Calculated properties

1. Y2PdAs2 [P6_3mc, #186], (10-10)-oriented surface, 3.7 Å film: DFT (PBEsol) vacuum work function 3.83 eV
2. Sc2O2ClBr [Pmm2, #25], 2D sheet, 2 layers: rVV10 (remark: doubtful) conduction band minimum below the vacuum level 4.40 eV
3. Sn3CdTe4 [Cmmm]: HSE06 hybrid DFT calculated band-gap energy 0.00 eV; vs observed: Sn3CdTe4 (rock salt, Fm-3m): optical gap = 0.8 eV (film, direct, optical transmittance)
4. MgLaNi2Ga2 [P-3m1], neutral Mg vacancy, 24-atom cell, from the pure elements: SevenNet-0 (machine-learned potential) defect formation energy 1.49 eV
5. Pt3Cu2 [P4/m, #83]: r2SCAN meta-GGA volume per atom 13.9 Å3/atom
6. NaLiZnTe2 [P3m1, #156], (11-20)-oriented surface, 8.8 Å film: MS-B86bl (remark: doubtful: it includes the strain energy of another functional's geometry) surface formation energy 0.18 J m-2
7. YInO3 [Pnma], (001) surface, 5.5 Å film: SG4 ionization energy 5.79 eV
8. SrNbIr [P4/nmm, #129], Hf on the Nb site (Hf_{Nb}), 1 in 8: r2SCAN+SOC energy of substitution -0.67 eV
9. Ca2Sn2AsP [P4mm, #99], (110)-oriented surface, 11.8 Å film: DFT (PBEsol) vacuum work function 3.91 eV
10. γ-Ni2SiO4, P on the Ni site (P_{Ni}), 1 in 8: LDA+U calculated maximum gap around the Fermi energy 1.066 eV, calculated energy separation between the highest filled and lowest empty states 1.066 eV
11. In2SnTe [I-42d, #122], neutral Sn-on-Te antisite (Sn_{Te}), 32-atom cell, from the pure elements: HSE06 hybrid DFT (remark: doubtful: it includes the strain energy of another functional's geometry) defect formation energy 1.87 eV
12. Ca2C2At [C2/c, #15], (010)-oriented surface, 4.2 Å film: HSE06 hybrid DFT (remark: doubtful) vacuum work function 2.51 eV
13. Ag4GeSb3Te8 [R-3m, #166], neutral Ag-site vacancy (V_{Ag}) (site 2 of 2), 32-atom cell: DFT-LDA DOS within ~0.4 eV of EF 0.343 states/eV per atom
14. YCuS2 [P3m1, #156], (11-20)-oriented surface, 5.8 Å film: r2SCAN meta-GGA ionization energy 4.56 eV
15. PtIn2 [I4/mcm, #140]: r2SCAN+SOC volume per atom 20.4 Å3/atom; vs observed: PtIn2 (Fm-3m): volume = 21.48 Å³/atom (diffraction)
16. Ti3NbMn4 [Pmmm, #47]: r2SCAN meta-GGA lattice parameter a 2.990 Å, b-axis lattice constant 4.225 Å, length of lattice vector c 8.418 Å
17. La2CoGe2 [C2/m, #12], neutral La-site vacancy (V_{La}) (8-fold site), 30-atom cell: DFT (PBEsol) DOS within ~0.4 eV of EF 0.894 states/eV per atom
18. RuTlF6 [R-3, #148], Ti on the Ru site (Ti_{Ru}), 1 in 4: DFT (PBEsol) net spin magnetic moment per cell 8 μ_B, largest local magnetic moment (spin contribution) 1.615 μ_B
19. Ge5S2Se2Te [Cm, #8], (010)-oriented surface, 3.9 Å film: DFT (PBEsol) mean distance to the closest neighbouring atom 2.504 Å, extent of the slab's atomic coordinates along the surface normal 2.447 Å, minimum distance between any two atoms 2.421 Å
20. Ge2SiC [R3m, #160]: r2SCAN+rVV10 DOS within ~0.4 eV of EF 0.102 states/eV per atom
21. Mg3ZnN [Pm-3m]: r2SCAN meta-GGA formation enthalpy -0.38 eV/atom
22. Zr2CuZn6, (0001) film, about 11 Å thick (on the ordered crystal's own axes), with Hg for the outermost Zn: DFT (PBEsol) DOS within ~0.2 eV of EF 0.698 states/eV per atom
23. Na2ScSbSe3S [Pm, #6]: DFT (PBEsol) K0 44 GPa
24. CaFeCoC2 [I-4m2, #119], Sr on the Ca site (Sr_{Ca}), 1 in 5: HSE06 hybrid DFT energy of substitution 0.27 eV
25. TaHf2S4Te2 [Cm, #8]: MS0 DOS within ~0.4 eV of EF 0.504 states/eV per atom
26. Mg2HgZn5S8 [P3m1, #156], neutral S-site vacancy (V_{S}) (site 2 of 8), 64-atom cell, from the pure elements: MACE-MPA-0 (machine-learned potential) defect formation energy 2.15 eV
27. Zr2NiP2 [P6_3/mmc, #194], (10-10)-oriented surface, 6.5 Å film: DFT (PBEsol) surface formation energy 2.35 J m-2
28. Hf3Cr2N5 [I4/mmm, #139], (001)-oriented surface, 10.9 Å film: SevenNet-l3i5 (machine-learned potential) surface formation energy 1.24 J m-2
29. Ti3Ir2Zn3 [P-62m, #189]: MACE-MPA-0 (machine-learned potential) formation enthalpy -0.49 eV/atom
30. V3Se2S2 [Cm, #8]: DFT-LDA (remark: doubtful: it includes the strain energy of another functional's geometry) formation enthalpy -0.95 eV/atom
31. Co2FeSi [Fm-3m], Ag substituting for Fe, 1 in 8: DFT (PBEsol) DOS within ~0.4 eV of EF 0.892 states/eV per atom, spin polarisation in the vicinity of the Fermi level -55.88 %, net spin magnetic moment per cell 38.73 μ_B, largest local magnetic moment (spin contribution) 2.838 μ_B
32. CrCo7 [Fm-3m, #225], neutral Co-site vacancy (V_{Co}) (next to 12 Co), 32-atom cell: r2SCAN meta-GGA DOS within ~0.4 eV of EF 0.962 states/eV per atom, spin polarisation in the vicinity of the Fermi level -10.59 %, net spin magnetic moment per cell 54.23 μ_B, largest local magnetic moment (spin contribution) 2.250 μ_B